Calculated properties

[r2SCAN+U] Co2Ni2O5Zn (space group Immm, No. 71): maximum local moment m_max = 2.59 μ_B, spontaneous magnetization = 0.00 T, energetic preference for ferromagnetism over the lowest-lying alternative ordering = -76 meV per magnetic atom
[r2SCAN+U+rVV10] Cl6MoTl (space group R-3m, No. 166): volume per atom = 26.2 A^3/atom
[HSE] EuO8P2Si (space group C2/m, No. 12): E_form = -2.69 eV atom⁻¹
[r2SCAN+U+rVV10] Cl5Cs2HV2 (space group Amm2, No. 38): crystallographic density D_x = 3.52 g/cm^3
[r²SCAN] ClLiO3 (space group P1, No. 1): E_form = -0.70 eV atom⁻¹ [observed: ClLiO3 (phase not stated): formation enthalpy -88.2 kcal/mol (298 K)]
[r2SCAN+rVV10] Nd4O9 (space group C2/m, No. 12): B_0 = 79 GPa
[r²SCAN] Ge4Pt3Y4 (space group C2/m, No. 12): volume per atom = 19.8 A^3/atom
[r2SCAN, on the structure from r2SCANh, of the electrons alone, at long wavelengths] CuPS3 (space group C2221): n (r²SCAN) = 2.709, birefringence Δn (r2SCAN) = 0.371
[r²SCAN] CsLiO8Rb2W2 (space group P-3m1, No. 164): net magnetization = 0.00 μ_B/atom
[r²SCAN] H3K2S4Sm3 (space group P-3m1, No. 164) (remark: 4f moments left out): net magnetization = 0.00 μ_B/atom
[r2SCAN+U] CuMoF8 (space group I-4m2): net magnetization = 0.00 μ_B/atom
[r2SCAN+U+rVV10] Cl4Fe2O3Tc (space group Immm, No. 71) (remark: the magnetic order is undecided): net magnetization = 0.06 μ_B/atom
[r²SCAN] Ag4SeS (space group Amm2): volume per atom = 21.1 A^3/atom
[r2SCAN+rVV10] CaO4Sr3 (space group Pm-3m, No. 221): crystallographic density D_x = 4.69 g/cm^3, energy above the lowest-energy combination of other phases = 38 meV atom⁻¹, cohesive energy E_c = 5.49 eV atom⁻¹
[GW (G0W0@r2SCAN)] F5KNaNbO (space group Pna21, No. 33): theoretical bandgap = 8.83 eV
[r²SCAN] Cr5ReB3 (space group Ima2): crystallographic density D_x = 9.08 g/cm^3, electronic density of states at the Fermi level N(E_F) = 0.718 per eV per atom
[a learned potential, on a structure that the potential relaxed and DFT didn't] La3NS3 (space group Cmcm): volume of the MLFF-optimized structure without DFT optimization = 23.88 A^3/atom, formation energy from a machine-learning potential on its own relaxed structure without DFT relaxation = -2.246 eV atom⁻¹, ΔE_MLIP vs. competing phases (MLIP-relaxed, not DFT-relaxed) = 49 meV atom⁻¹
[HSE] BiCs2F6Tl (space group P-3m1, No. 164): theoretical lowest direct bandgap = 5.01 eV
[HSE] Cd3O6Se (space group R3, No. 146): theoretical bandgap = 1.88 eV
[r2SCAN+rVV10] At2Hg2Te (space group P3, No. 143): net magnetization = 0.00 μ_B/atom
[r2SCAN+U] Ba2F6Fe (space group I4/mmm, No. 139): theoretical bandgap = 3.62 eV
[r2SCAN+rVV10] Cl3EuNa (space group R3c, No. 161): E_form = -2.50 eV atom⁻¹
[r2SCAN+U+rVV10] Br6KMnW (space group Cm, No. 8): maximum local moment m_max = 4.51 μ_B, spontaneous magnetization = 0.00 T
[r2SCAN+rVV10] S4TaTl3 (space group P-43m, No. 215): volume per atom = 55.6 A^3/atom [observed: S4TaTl3 (I-43m): volume 28.20 Å³/atom (diffraction)]
[GGA-PBE] GaSb2Zr5 (space group I4/mcm, No. 140): theoretical bandgap = 0.00 eV
[r²SCAN] B2Os3Y (space group Imma, No. 74): theoretical bandgap = 0.00 eV [observed: B2Os3Y (orthorhombic): band gap 0 eV (a metal, no gap)]
[r2SCAN+rVV10] RbMo3S3 (space group P63/m): E_form = -0.95 eV atom⁻¹
[r²SCAN] K2PdS2 (space group Immm): volume per atom = 24.2 A^3/atom
[r2SCAN+rVV10] LuRbSe2 (space group R-3m, No. 166): theoretical lowest direct bandgap = 3.11 eV
[r2SCAN+rVV10] HLuOS (space group P4/nmm, No. 129): net magnetization = 0.00 μ_B/atom
[r2SCAN+U] KCrF3 (space group P3121): theoretical bandgap = 1.37 eV
[r²SCAN] CaLaNi10 (space group P-4m2, No. 115): net magnetization = 0.47 μ_B/atom